orthorhombic MnO<sub>2</sub> (Pnnm, No. 58) | r2SCAN | density of states within about 0.4 eV of the Fermi energy: 0.050 states/eV per atom | largest on-site spin moment: 2.676 Bohr magnetons [observed: MnO2 (rutile, P42/mnm): ordered moment 2.34 μB (for Mn, neutron scattering)]
trigonal CaMgIn (P31m, No. 157), neutral point defect Mg<sub>Ca</sub>, calculated in a cell of 27 atoms | BEEF-vdW | density of states within about 0.4 eV of the Fermi energy: 0.558 states/eV per atom
hexagonal NbPdGe (P-62m, No. 189) | PBEsol | density of states within about 0.4 eV of the Fermi energy: 0.713 states/eV per atom
Ti2Pd3 (C2/m), Mg substituting for Pd (next to 7 Pd and 5 Ti), 1 in 18 | HSEsol | density of states within about 0.4 eV of the Fermi energy: 0.482 states/eV per atom
MoPt2-type WPt<sub>2</sub> | HSE12s | density of states within about 0.4 eV of the Fermi energy: 0.412 states/eV per atom
tetragonal LaSc<sub>5</sub>Rh<sub>4</sub> (P4/mmm, No. 123) | r2SCAN | density of states within about 0.4 eV of the Fermi energy: 0.600 states/eV per atom
NbMn (Pm-3m) | HSE06 | density of states within about 0.4 eV of the Fermi energy: 0.265 states/eV per atom
orthorhombic WMo<sub>2</sub>VTe<sub>8</sub> (Pmm2, No. 25), point defect Cl<sub>Te</sub> (site 3 of 4), 1-in-16 replacement | r2SCAN+rVV10 | density of states within about 0.4 eV of the Fermi energy: 0.190 states/eV per atom | spin polarization near the Fermi level: -30.03 % | total spin magnetic moment of the cell: 0.999 Bohr magnetons | largest on-site spin moment: 1.301 Bohr magnetons
rhombohedral Au<sub>3</sub>In<sub>3</sub>Sb (R-3, No. 148) | HSE12s | density of states within about 0.4 eV of the Fermi energy: 0.318 states/eV per atom
famatinite Cu3SbS4 (I-42m), Te substituting for S, 1 in 16 | LDA | density of states within about 0.4 eV of the Fermi energy: 0.328 states/eV per atom
tetragonal La<sub>4</sub>Hf<sub>3</sub> (I4/mmm, No. 139) | r2SCAN | density of states within about 0.4 eV of the Fermi energy: 1.280 states/eV per atom
tetragonal CaCo<sub>2</sub>SiGe (I4mm, No. 107), point defect In<sub>Ge</sub>, x_In = 20% | PBEsol | density of states within about 0.4 eV of the Fermi energy: 0.528 states/eV per atom
tetragonal La<sub>2</sub>Ni<sub>4</sub>GaSi<sub>3</sub> (P-4m2, No. 115), neutral point defect V<sub>Ni</sub> (site 3 of 3), calculated in a cell of 30 atoms | PBEsol | density of states within about 0.4 eV of the Fermi energy: 0.707 states/eV per atom
tetragonal Zr<sub>8</sub>CN<sub>7</sub> (P4/mmm, No. 123) | r2SCAN+SOC | density of states within about 0.4 eV of the Fermi energy: 0.295 states/eV per atom
Ga3S4 (C2/m) | rev-vdW-DF2 | density of states within about 0.4 eV of the Fermi energy: 0.174 states/eV per atom
gupeiite (Fe<sub>3</sub>Si), point defect Au<sub>Fe</sub> (next to 8 Fe), 1-in-24 replacement | LDA | density of states within about 0.4 eV of the Fermi energy: 1.005 states/eV per atom | spin polarization near the Fermi level: 9.27 % | total spin magnetic moment of the cell: 36.15 Bohr magnetons | largest on-site spin moment: 2.525 Bohr magnetons
cubic Laves phase TiCo<sub>2</sub>, point defect Be<sub>Co</sub>, x_Be = 6.25% | HSE06 | density of states within about 0.4 eV of the Fermi energy: 0.839 states/eV per atom
trigonal Pd<sub>2</sub>In<sub>3</sub> (P-3m1, No. 164), point defect Nb<sub>Pd</sub>, x_Nb = 16.7% | HSE06 | density of states within about 0.4 eV of the Fermi energy: 0.351 states/eV per atom
trigonal VNbCSn (P-3m1, No. 164), point defect Zr<sub>V</sub>, 1-in-8 replacement | HSE12s | density of states within about 0.4 eV of the Fermi energy: 0.419 states/eV per atom
modified-fluorite RuO<sub>2</sub>, point defect Si<sub>O</sub>, x_Si = 12.5% | PBEsol | density of states within about 0.4 eV of the Fermi energy: 0.773 states/eV per atom
trigonal SrCaCu<sub>2</sub>P<sub>2</sub> (P-3m1, No. 164), neutral point defect V<sub>Cu</sub>, calculated in a cell of 24 atoms | HSE06 | density of states within about 0.4 eV of the Fermi energy: 0.147 states/eV per atom
monoclinic La<sub>4</sub>Ru<sub>4</sub>AlGa (C2, No. 5) | LDA | density of states within about 0.4 eV of the Fermi energy: 0.621 states/eV per atom
monoclinic Sr<sub>3</sub>La<sub>3</sub>Si<sub>4</sub> (C2, No. 5) | HISS | density of states within about 0.4 eV of the Fermi energy: 0.454 states/eV per atom
Ti<sub>2</sub>CSi MAX phase, point defect Ga<sub>Si</sub>, x_Ga = 25% | AM05 | density of states within about 0.4 eV of the Fermi energy: 0.367 states/eV per atom